DFT results

crystal; symmetry; system; theory; volume [A^3/atom]; measured
Magnéli phase tetravanadium heptoxide; -; -; r2SCAN+U; 10.1; volume 9.82 Å³/atom (diffraction)
hexagonal NaFe2Ni3; No. 191; -; r2SCAN; 13.8; -
tetragonal Ga2TeSe2; No. 109; -; HSEsol; 28.1; volume 28.26 Å³/atom (diffraction)
hexagonal rhodium monogermanide; No. 194; -; r2SCAN; 15.8; RhGe (Pnma): volume 15.01 Å³/atom (diffraction)
Hg2SnSe4; I-4; -; r2SCAN; 29.0; volume 27.55 Å³/atom (diffraction)
monoclinic BeB2O4; No. 9; spin polarisation off; r2SCAN; 7.1; -
rhombohedral barium titanium borate; No. 167; -; r2SCAN+rVV10; 11.9; BaTi(BO3)2 (R-3): volume 11.92 Å³/atom (diffraction)
cubic Sr2BiScO6; No. 225; -; r2SCANh; 13.9; -
hexagonal GdThTl; No. 194; -; PBE; 30.3; -
shandite Rh3Sn2S2; No. 166; -; r2SCAN; 17.8; -
rhombohedral Zr2Co17; No. 166; -; PBE; 12.1; -
monoclinic Be2CoMnO4; No. 7; -; r2SCAN+U; 9.3; -